Calculated properties

Measurements on Nb3Sb (Pm-3n) find a volume of 18.19 Å³/atom (diffraction). When Nb3Sb in Pm-3n is calculated with r²SCAN, the atomic volume is 18.4 Å³ per atom. We ran r²SCAN+rVV10 on RaIr2Ge2 in I4/mmm and found that its atomic volume is 22.1 Å³ per atom. In experiments on WSe2 (P63/mmc), the volume is 20.15 Å³/atom (diffraction). We ran optB86b-vdW on tungsten(IV) selenide in P-62c and found that its atomic volume is 21.5 Å³ per atom. When CaCuN in P42/mmc is calculated with r²SCAN, the atomic volume is 15.1 Å³ per atom. In the lab, USb2O6 (C2/m) shows a volume of 14.96 Å³/atom (diffraction). When USb2O6 in C2/m is calculated with r²SCAN+rVV10, the atomic volume is 14.7 Å³ per atom. When ZrSn3O8 in P2 is calculated with r²SCAN, the atomic volume is 12.0 Å³ per atom. When BaInNi4 in F-43m is calculated with r²SCAN, the atomic volume is 16.0 Å³ per atom. We ran r²SCAN on AsMnSc in P-62m and found that its atomic volume is 16.8 Å³ per atom. We ran r²SCAN on RhOF in P213 and found that its atomic volume is 10.3 Å³ per atom. When K4Se4Sn in Pnma is calculated with r²SCAN+rVV10, the atomic volume is 34.0 Å³ per atom. We ran r²SCAN+rVV10 on LaPt3B in Pm-3m and found that its atomic volume is 16.9 Å³ per atom. Experimentally, Pt2ScSn (Fm-3m) has a volume of 17.28 Å³/atom (diffraction). When Pt2ScSn in P63/mmc is calculated with r²SCAN, the atomic volume is 18.6 Å³ per atom. When BaNi2Si2 (Cmcm) is measured, the volume is 19.70 Å³/atom (diffraction). When BaNi2Si2 in I4/mmm is calculated with r²SCAN, the atomic volume is 19.5 Å³ per atom. When NiSi (Pnma) is measured, the volume is 12.15 Å³/atom (diffraction). We ran r²SCAN on B31 nickel monosilicide and found that its atomic volume is 11.9 Å³ per atom. We ran r²SCAN on cesium hexafluoroaurate(V) in F-43m and found that its atomic volume is 23.7 Å³ per atom. When HfO2 (P21/c) is measured, the volume is 11.53 Å³/atom (diffraction). We ran r²SCAN on cotunnite hafnium dioxide in Pnma and found that its atomic volume is 9.9 Å³ per atom. We ran r²SCAN on LaFe2Si2 in I4/mmm and found that its atomic volume is 17.1 Å³ per atom. When Al2Mg2O5 in P-3m1 is calculated with r²SCAN, the atomic volume is 10.1 Å³ per atom. When BaCu3Mg2 in Cmmm is calculated with r²SCAN, the atomic volume is 20.9 Å³ per atom. We ran r²SCAN on Cd3BeTe4 in P-4m2 and found that its atomic volume is 31.8 Å³ per atom. We ran r²SCAN on CuTe2Y in P3m1 and found that its atomic volume is 28.2 Å³ per atom. We ran GGA-PBE on Pt3In8 in Cmmm and found that its atomic volume is 23.5 Å³ per atom. When BaK2Te2 in C2/m is calculated with r²SCAN+rVV10, the atomic volume is 45.3 Å³ per atom. As measured, In2Pt (Fm-3m) has a volume of 21.48 Å³/atom (diffraction). When fluorite-type In2Pt is calculated with r²SCAN, the atomic volume is 21.9 Å³ per atom. We ran GGA-PBEsol on CaLi in Pm-3m and found that its atomic volume is 30.6 Å³ per atom. We ran r²SCAN on Co2Gd3P5 in I4/mmm and found that its atomic volume is 18.4 Å³ per atom. When Al2NiSc in Cmcm is calculated with r²SCAN, the atomic volume is 15.8 Å³ per atom. We ran HSE06+D3 on KLiNb2O6 in P4mm and found that its atomic volume is 12.4 Å³ per atom. When CaCd2Ni4 in P42/mnm is calculated with r²SCAN, the atomic volume is 16.1 Å³ per atom. When BaCa in Pm-3m is calculated with r²SCAN+rVV10, the atomic volume is 53.4 Å³ per atom. We ran r²SCAN on Ac2O7Sn2 in Cmc21 and found that its atomic volume is 14.8 Å³ per atom. When H12Mg6Mo in R-3 is calculated with r²SCAN+rVV10, the atomic volume is 9.0 Å³ per atom.